First-principles data

Calculations on Te-site Sb (SbTe) in ordered SnS₀.₅SeTe₀.₅ in P3m1 (ε_biaxial = -1%, strain plane (0001) in the ordered-cell basis, doping level 1/4) with PBE+D3 yield a D(E) averaged from about 0.4 eV below to about 0.4 eV above EF of 0.288 states/eV per atom.
With r²SCAN, we obtain for the (110) CsCl-type nickel monoaluminide surface (4.1 Å thick) (remark: doubtful: it includes the strain energy of another functional's geometry) a surface energy per unit area of 1.9 J/m2.
With r²SCAN, we obtain for inverse perovskite lithium barium fluoride a cell length a of 3.975 angstrom. When it is measured, a = 3.995 Å (perovskite).
With r²SCAN+rVV10, we obtain for Co1 In9 K1 Ni1 in P6̄m2 an atomic volume of 23 Å³/atom.
With GGA-PBEsol, we obtain for the (100) surface of epsilon-Cu3Sn in Pmmn (8.5 Å film) a surface energy per unit area of 1.1 J/m2.
With GGA-PBE, we obtain for the (010) N1 Ti1 Zr1 surface in Cmmm (15.4 Å thick) a mean nearest-neighbor separation of 2.149 angstrom, a film thickness (nucleus to nucleus) of 14.39 angstrom and a shortest interatomic contact of 2.096 angstrom.
Calculations on an isolated sheet of S1 Te1 W1 in C2/m (1 ML) with vdW-DF2 yield an ionisation energy of 5.0 eV.
With rSCAN, we obtain for inverse perovskite Ti₃InC a D(E) averaged from about 0.4 eV below to about 0.4 eV above EF of 0.666 states/eV per atom.
With GGA-PBE, we obtain for ordered Cd₀.₂₅Zn₀.₇₅Se₀.₅Te₀.₅ in Cmm2 (remark: doubtful) a static dielectric constant κ of 12.
Calculations on MgSO4 in Cmcm with GGA-PBE yield a cell length a of 5.216 angstrom, a lattice parameter b of 8.005 angstrom and a lattice parameter c of 6.599 angstrom. When it is measured, a = 5.175, b = 7.876, c = 6.495 Å (300 K, diffraction, on the paper's own axes).
Calculations on ordered AlP₀.₂₅Sb₀.₇₅ in Cm with GGA-PBEsol yield a cell length a of 15.71 angstrom, a lattice parameter b of 4.227 angstrom, a lattice parameter c of 7.309 angstrom and a cell angle beta (conventional cell) of 117.7 deg.
Calculations on the (110) double perovskite cesium sodium indium chloride surface (7.4 Å thick) with r²SCAN yield an EA of 3.3 eV.